Calculated properties

| Formula | Symmetry | Case | Method | Volume [Å³ per atom] | measured |
|---|---|---|---|---|---|
| orthorhombic K₂PdSe₂ | Immm | - | B3PW91 | 27.8 | - |
| C | R-3m | +2.4% uniaxial strain along [0001] | r2SCAN+rVV10 | 9.1 | unstrained C (Fd-3m): volume 5.67 Å³/atom (303 K, diffraction) |
| trigonal aluminium telluride (Al₂Te₃) | P3m1 | - | r2SCAN+D3(BJ) | 29.7 | - |
| tetragonal Ir₅Pt₃ | P4/mmm | pressure: 2.5 GPa | r2SCAN+SOC | 14.5 | - |
| monoclinic Na₂Ni₃ | C2/m | - | SOGGA | 16.5 | - |
| rhombohedral ordered Ga₀.₅Al₀.₅O | R3̄m | - | HSE06 | 10.3 | - |
| famatinite-type Cu₃AsSe₄ | - | uniaxial strain ∥ [001]: +1.6% | HISS | 21.5 | - |
| CsZnAs | C2/m | at 4 GPa | PBEsol | 27.2 | - |